Computed values

| Compound | Space group | System | Method | Remark | Result | experimental value |
|---|---|---|---|---|---|---|
| tetragonal Y2Ti2O5S2 | I4/mmm | under 4 GPa pressure | DFT-PBEsol | - | atomic volume 14.1 Å^3/atom | - |
| cubic AlInGa6Sb8 | F-43m | under 2 GPa pressure | DFT-r2SCAN | - | a 12.24 Å; calculated density 5.550 g/cm^3; nearest-neighbor distance averaged over all atoms 2.640 Å; distance from aluminum to the closest atom in its first coordination shell 2.657 Å; maximum distance from Al to its first-shell neighbors 2.657 Å; (V − V_0)/V_0 -3.459 % | - |
| monoclinic GaAl3P4 | Cm | - | DFT-PBEsol | - | static k value 11.1 | - |
| hexagonal TaSe2 | P63/mmc | - | optB88-vdW | - | atomic volume 23.0 Å^3/atom | volume 21.58 Å³/atom (diffraction) |
| HfTiSe3Te | - | 2D form | DFT-PBE | doubtful | density of electronic states g(E) within roughly 0.2 eV on either side of the Fermi level 0.259 states/eV per atom | - |
| monoclinic VTi2ZrN4 | P2/m | biaxially strained by +1% in the (010) plane | DFT-PBE | - | total magnetic moment per atom 0.11 μB per atom | - |
| cubic Laves phase TaCo2 | - | - | DFT-PBE | - | calculated density 13.01 g/cm^3; nearest-neighbor distance averaged over all atoms 2.517 Å; a 6.733 Å; average distance from the Ta site to its 16 nearest neighbors 2.822 Å | a = 6.761 Å (C15, 298 K); TaCo2 (α, MgZn2 type, P63/mmc): density 12.73 g/cm³ (X-ray density, X-ray diffraction) |
| In5Ga3Te8 | C2 | - | PET-OMAD-S (machine-learned potential) | without LO-TO splitting | highest Γ-point phonon frequency 203 cm-1 | - |
| ZrVMn | Imma | - | DFT-PBEsol | - | atomic volume 14.8 Å^3/atom | - |
| cubic SnIn2 | Fm-3m | - | DFT-PBE | - | atomic volume 32.0 Å^3/atom | - |
| orthorhombic Pd2CuSn | Pmm2 | - | DFT-PBEsol | - | calculated density 10.83 g/cm^3; nearest-neighbor distance averaged over all atoms 2.711 Å; a 4.457 Å; lattice constant b 5.594 Å; lattice constant c 4.858 Å; average distance from the Pd site to its 12 nearest neighbors 2.782 Å | Pd2CuSn (cabriite, Pmmm): density 10.7 g/cm³ (calculated from measured cell, X-ray) |
| monoclinic W2S3Se | P2/m | - | GFN1-xTB (tight binding) | - | atomic volume 17.5 Å^3/atom | - |
| 2H-SiC | P63mc | -1.5% uniaxial strain along [0001], other dimensions held | HSE06@PBE | - | computed smallest direct gap 4.987 eV | unstrained SiC (3C, F-43m): smallest direct gap 6.0 eV (298 K) |
| tetragonal MgCuO2 | P4mm | - | rev-vdW-DF2 | without LO-TO splitting | highest Γ-point phonon frequency 703 cm-1 | - |
| cubic SnGe | F-43m | uniaxial strain ∥ [111]: -0.5% | RPBE | - | density of electronic states g(E) within roughly 0.2 eV on either side of the Fermi level 0.044 states/eV per atom | - |
| orthorhombic SnSiO4 | Cmmm | uniaxial strain ∥ [001]: -1% | DFT-PBE | - | min. optical phonon freq. at Γ (imag. as negative) 138.6 cm-1; mean electronic dielectric constant ε_∞ 4.125 | - |
| orthorhombic RuNiSnSi | Pmn21 | biaxially strained by +1.6% in the (100) plane | DFT-PBE | doubtful | energy difference ΔE with respect to the unstrained lattice 2.926 meV per atom | - |
| trigonal W3TaS4Se4 | P3m1 | biaxially strained by -0.8% in the (0001) plane | PBE+D3(BJ) | - | atomic volume 18.7 Å^3/atom | - |
| orthorhombic Au3Ag2In2Sn2 | Imm2 | biaxially strained by -1.5% in the (100) plane | PW91 | - | density of electronic states g(E) within roughly 0.2 eV on either side of the Fermi level 0.359 states/eV per atom | - |
| hexagonal SnC | P63mc | - | HSE06@PBE | - | computed E_gap 1.60 eV | - |
| ZnCr2O4 | Fd-3m | +2.4% biaxial strain in the (001) plane | DFT-PBE | not the ground state | total magnetic moment per atom 0.86 μB per atom | - |
| orthorhombic HfGeO4 | Cmmm | - | DFT-PBEsol | - | atomic volume 11.1 Å^3/atom | HfGeO4 (I41/a): volume 10.34 Å³/atom (diffraction) |
| orthorhombic FeCoPtNi | Pmmm | uniaxial strain ∥ [010]: -1.5% | EAM (force field) | - | atomic volume 11.7 Å^3/atom | - |
| Ba2LaRuO6 | C2/m | - | DFT (LDA) | - | computed E_gap 0.00 eV | - |
| orthorhombic Mg2CdZnO4 | Pmm2 | - | PBE+D3(BJ) | doubtful: it includes the strain energy of another functional's geometry | heat of formation -1.97 eV/atom | - |
| tetragonal Si2C3 | I-4m2 | - | DFT (LDA) | - | electron effective mass 0.37 mₑ | - |
| rhombohedral Mg3ZnO4 | R-3m | - | DFT-r2SCAN | - | atomic volume 9.4 Å^3/atom | - |
| monoclinic Zn2SSe | Cm | applied [001]–[010] shear of +3.6% | DFT (LDA) | doubtful: the differences between the cells may be largely numerical noise or rounding | electron effective mass 0.13 mₑ | - |
| orthorhombic Mn3Co2PtGe6 | Cmmm | - | DFT-r2SCAN | - | total magnetic moment per atom 0.49 μB per atom | - |
| Ga2AlAsSb2 | Imm2 | -3% biaxial strain in the (001) plane | DFT (LDA) | doubtful: the gap is so narrow that the bands may be crossed or inverted | computed smallest direct gap 0.139 eV | - |
| rhombohedral Mo2RhPtAl4 | R-3m | under 12 GPa pressure | DFT-PBE | doubtful | spin polarisation of the electronic states near the Fermi level -27.88 % | - |
| hexagonal Cu4MgSn | P-6m2 | under 10 GPa pressure | DFT-PBEsol | - | a 4.245 Å; lattice constant c 5.089 Å; calculated density 8.306 g/cm^3; nearest-neighbor distance averaged over all atoms 2.459 Å; average distance from the Sn site to its 11 nearest neighbors 2.646 Å | - |